Simulation summary

Task: estimate the DFT (PBEsol) result for rock salt rubidium bromide [Fm-3m].
Answer: ν_VRH 0.287, longitudinal sound speed in the polycrystalline material 2.608 km s⁻¹, aggregate shear-wave velocity VS 1.426 km s⁻¹ and elastic-constant Debye temperature TD 138.3 K
When it is measured, the Poisson's ratio is 0.301 (rock salt, single crystal, 300 K, Hill average of measured single-crystal constants, ultrasonic pulse), the longitudinal speed of sound is 2.587 km/s (NaCl structure, polycrystal, derived from elastic constants and density, VRH average), the transverse speed of sound is 1.382 km/s (NaCl structure, polycrystal, derived from elastic constants and density, VRH average) and the Debye temperature is 130 K (calorimetric, fit at T near theta/2).

Q: What does DFT (PBEsol) give for cubic C1 N3 Ti4 [Pm-3m]?
A: The ν_VRH is 0.207, the longitudinal sound speed in the polycrystalline material is 10.37 km s⁻¹, the aggregate shear-wave velocity VS is 6.303 km s⁻¹ and the elastic-constant Debye temperature TD is 981.4 K.

Q: What does DFT (PBE) give for rock-salt BaO [Fm-3m]?
A: The ν_VRH is 0.290, the longitudinal sound speed in the polycrystalline material is 4.455 km s⁻¹, the aggregate shear-wave velocity VS is 2.422 km s⁻¹ and the elastic-constant Debye temperature TD is 288.8 K.
In experiments on it, the Poisson's ratio is 0.297 (rock salt, 298 K, adiabatic, Hill average of single-crystal constants, ultrasonic pulse), the longitudinal speed of sound is 4.489 km/s (rock salt, 280 K, adiabatic, Hill average of single-crystal constants, ultrasonic pulse), the transverse speed of sound is 2.436 km/s (rock salt, single crystal, 298 K, Hill average from single-crystal constants, ultrasonic pulse) and the Debye temperature is 291.6 K (rock salt, 298 K, from elastic constants, Hill average of single-crystal constants).

Task: estimate the PET-OMAD-S (machine-learned potential) result for rock salt lead monoselenide.
Answer: ν_VRH 0.303, longitudinal sound speed in the polycrystalline material 3.027 km s⁻¹, aggregate shear-wave velocity VS 1.609 km s⁻¹ and elastic-constant Debye temperature TD 175.3 K
In experiments on PbSe (Fm-3m), the Poisson's ratio is 0.29 (rock salt, ultrasonic sound velocity), the longitudinal speed of sound is 3220 m/s (NaCl type), the transverse speed of sound is 1750 m/s (300 K, ultrasonic pulse-echo) and the Debye temperature is 144 K.

Task: estimate the DFT (PBEsol) result for zinc blende hafnium(IV) carbide.
Answer: ν_VRH 0.433
Experiment gives HfC (rock salt, Fm-3m) a Poisson's ratio of 0.17.

Task: estimate the DFT (PBEsol) result for rock-salt TiN [Fm-3m].
Answer: ν_VRH 0.222, longitudinal sound speed in the polycrystalline material 10.19 km s⁻¹, aggregate shear-wave velocity VS 6.090 km s⁻¹ and elastic-constant Debye temperature TD 954.1 K
Measurements on TiN (Fm-3m) find a Poisson's ratio of 0.25, a longitudinal speed of sound of 9.4 km/s (Brillouin scattering), a transverse speed of sound of 5.72 km/s (Brillouin scattering) and a Debye temperature of 650 K.

Task: estimate the DFT (PBEsol) result for 3C-aluminium nitride.
Answer: ν_VRH 0.251, empirical-model Hv 18.14 GPa, longitudinal sound speed in the polycrystalline material 10.54 km s⁻¹, aggregate shear-wave velocity VS 6.082 km s⁻¹ and elastic-constant Debye temperature TD 918.8 K
In the lab, AlN (P63mc) shows a Poisson's ratio of 0.24 (ceramic, substrate material), a longitudinal speed of sound of 10.72 km/s (ceramic, hot pressed, 1% porosity), a transverse speed of sound of 6360 m/s and a Debye temperature of 950 K. In the lab, AlN (hexagonal, P63mc) shows a microindentation hardness of 12 GPa.

Q: What does DFT (PBEsol) give for cubic NaSbF6 (sodium antimony hexafluoride) [Fm-3m] (at 5 GPa)?
A: The ν_VRH is 0.379.

Q: What does DFT (PBEsol) give for diamond-cubic germanium?
A: The ν_VRH is 0.212, the longitudinal sound speed in the polycrystalline material is 4.986 km s⁻¹, the aggregate shear-wave velocity VS is 3.012 km s⁻¹ and the elastic-constant Debye temperature TD is 349.5 K.
In experiments on Ge (Fd-3m), the Poisson's ratio is 0.207 (isotropic average of measured elastic constants), the longitudinal speed of sound is 5.41 km/s, the transverse speed of sound is 3.1 km/s (293 K) and the Debye temperature is 373 K (calorimetric).

Q: What does DFT (PBEsol) give for wurtzite boron nitride (+1.6% biaxial strain in the (11-20) plane)?
A: The ν_VRH is 0.106, the longitudinal sound speed in the polycrystalline material is 15.69 km s⁻¹, the aggregate shear-wave velocity VS is 10.42 km s⁻¹ and the elastic-constant Debye temperature TD is 1861 K.
As measured, unstrained BN (cubic, F-43m) has a Poisson's ratio of 0.12. As measured, unstrained BN (wurtzite, P63mc) has a longitudinal speed of sound of 16000 m/s, or 16 km/s (orientational average, inelastic X-ray scattering), a transverse speed of sound of 11450 m/s (orientational average, inelastic X-ray scattering) and a Debye temperature of 1400 K (300 K).

Q: What does r2SCAN meta-GGA give for rock salt calcium monosulfide?
A: The ν_VRH is 0.216, the longitudinal sound speed in the polycrystalline material is 6.776 km s⁻¹, the aggregate shear-wave velocity VS is 4.077 km s⁻¹ and the elastic-constant Debye temperature TD is 470.7 K.

Task: estimate the DFT (PBEsol) result for CsCl-type BeRh.
Answer: ν_VRH 0.286, longitudinal sound speed in the polycrystalline material 6.548 km s⁻¹, aggregate shear-wave velocity VS 3.585 km s⁻¹ and elastic-constant Debye temperature TD 544.6 K